Computed values

Fe₄In₂O₉ [Pbam]
functional: PBE+U
largest atomic spin magnetic moment: 4.280 Bohr magnetons

B2 CoFe
functional: SCAN
calculated E_gap: 0.00 eV
expt.: CoFe (phase not stated): band gap 0 eV (metallic, no gap)

wurtzite AlN [P63mc]
functional: GW (G0W0@PBE)
calculated E_gap: 5.80 eV
expt.: band gap 6.02 eV (wurtzite, 298 K)

NaSbTe₂ [P3m1]
functional: LAK
electron band mass: 0.15 m0

Cu₃MgPdV₃ [P4mm]
functional: PBE
mean density of states in a window of roughly ±0.2 eV centred on EF: 0.595 states/eV per atom

Mg₄MnS₅ [P3m1]
functional: SevenNet-l3i5 (machine-learned potential)
remark: without LO-TO splitting
ω_max(Γ): 383 1/cm

BaCaMgTeO6 [F-43m], on the lattice of BaSrMgTeO6
functional: PBEsol
lowest optical-branch frequency at the BZ center (negative for an imaginary mode): -147.9 1/cm
average ε∞: 3.925
orientationally averaged refractive index in the long-wavelength limit: 1.981
birefringence n∥ − n⊥ relative to the optic axis: 0.000

Pb3Si [P-4m2]
functional: PET-OMAD-S (machine-learned potential)
lowest optical-branch frequency at the BZ center (negative for an imaginary mode): 24.91 1/cm

Al₂LuO₆Y [P-3m1]
functional: optB88-vdW
hole effective mass (harmonic mean over directions): 1.259 m0

ordered Si₀.₅Ge₀.₅ [R-3m]
functional: PET-OMAD-S (machine-learned potential)
modulus of rigidity (Hill average): 45.60 GPa
VRH-averaged elastic modulus E: 114.0 GPa
elastic stiffness constant C11: 144.7 GPa
elastic stiffness constant C12: 47.01 GPa
elastic stiffness constant C13: 36.94 GPa
elastic stiffness constant C33: 152.3 GPa

Li₇Mg [P-6m2]
functional: MEAM (force field)
remark: without LO-TO splitting
ω_max(Γ): 260 1/cm

Br₂CaH₁₂O₆ [P321]
functional: MACE-MPA-0 (machine-learned potential)
cell volume per atom: 11.3 Å3/atom
expt.: volume 11.04 Å³/atom (diffraction)

BiGaS₃ [P2₁/m]
functional: PBEsol
mass per unit volume: 4.850 g/cm3
mean distance to the closest neighbouring atom: 2.404 Å
a-axis lattice constant: 5.519 Å
lattice constant b: 3.871 Å
lattice constant c: 12.14 Å
β (conventional cell): 98.12 degrees

Ga2BAs3 [P3m1]
functional: PET-MAD-S 1.6 (machine-learned potential)
cell volume per atom: 19.6 Å3/atom

SrTi2SnO6 [P4/mmm], at 3 GPa
functional: mBJ
calculated minimum vertical band gap: 1.901 eV

Co₅Fe₆Ni [Pmmm]
functional: PBEsol
a-axis lattice constant: 2.798 Å
lattice constant b: 5.610 Å
lattice constant c: 8.397 Å
mass per unit volume: 8.674 g/cm3
mean distance to the closest neighbouring atom: 2.421 Å

Bi₂Cr₃O₉Sb [C2/m]
functional: r2SCAN
magnetic moment: 0.00 μ_B/atom

PtNiGeSi [Pmn21], +1.5% uniaxial strain along [010]
functional: MACE-MPA-0 (machine-learned potential)
strain energy Es: 1.013 meV atom⁻¹
applied uniaxial stress (σ > 0 for tension): 1.458 GPa

NbAs [I41md], +2% biaxial strain in the (110) plane
functional: LDA
cell volume per atom: 17.6 Å3/atom
expt.: unstrained NbAs (I41md): volume 17.39 Å³/atom (diffraction)

Se₂Ti, two-dimensional (2D) nanosheet, -0.5% in-plane biaxial strain
functional: PBE
work function: 5.35 eV

AgMg [R-3m]
functional: EAM (force field)
remark: doubtful: it relaxed to a cell whose proportions differ from the given one's by over 8%
modulus of rigidity (Hill average): 19.47 GPa
VRH-averaged elastic modulus E: 53.06 GPa
energy per atom referenced to the P3m1 structure: 32.33 meV atom⁻¹
Voigt-Reuss-Hill Poisson ratio ν_VRH: 0.363
polycrystalline longitudinal sound velocity: 4.002 km/s
transverse sound velocity vt of the polycrystalline aggregate: 1.858 km/s

Co₄NiRu₅ [P4/mmm]
functional: MACE-MPA-0 (machine-learned potential)
elastic stiffness constant C11: 198.9 GPa
elastic stiffness constant C12: 301.1 GPa
elastic stiffness constant C13: 246.5 GPa
elastic stiffness constant C33: 309.5 GPa
elastic stiffness constant C44: 168.9 GPa

tetragonal BaTiO3 [P4mm], +1% uniaxial strain along [001]
functional: PBEsol
lowest optical-branch frequency at the BZ center (negative for an imaginary mode): -89.59 1/cm

GeO₆Te₂ [P2₁/c]
functional: PBEsol
remark: doubtful: it includes the strain energy of another functional's geometry
formation energy per atom: -1.13 eV per atom

MnTe₂Zr₆ [P-62m]
functional: LDA
mass per unit volume: 7.872 g/cm3
mean distance to the closest neighbouring atom: 2.767 Å
a-axis lattice constant: 7.687 Å
lattice constant c: 3.535 Å
average Mn-site bond length (6 nearest neighbors): 2.558 Å

Al₂Co₃Ta [Cm]
functional: r2SCAN
magnetic moment: 0.52 μ_B/atom

As₂HfLi₅N [P4/mmm]
functional: MACE-MPA-0 (machine-learned potential)
B0: 74 GPa

BaSrTi2O6 [P4mm]
functional: PBE
formation energy per atom: -3.13 eV per atom

MoP [P6₃/mmc]
functional: r2SCAN
cell volume per atom: 14.5 Å3/atom
expt.: MoP (P-6m2): volume 14.35 Å³/atom (diffraction)

CaO₉Sr₂Ti₃ [Cmmm], +1% [010] uniaxial strain
functional: LDA
cell volume per atom: 11.4 Å3/atom

PbB2SnO6 [R-3]
functional: r2SCAN
hole effective mass (harmonic mean over directions): 1.880 m0

cubic N₄Si₃
functional: PBEsol
mass per unit volume: 4.010 g/cm3
mean distance to the closest neighbouring atom: 1.807 Å
a-axis lattice constant: 7.746 Å
minimum distance from Si to any other atom: 1.777 Å
expt.: density 4.012 g/cm³ (γ (cubic spinel), polycrystal), a = 7.734 Å (γ (cubic spinel), synchrotron radiation)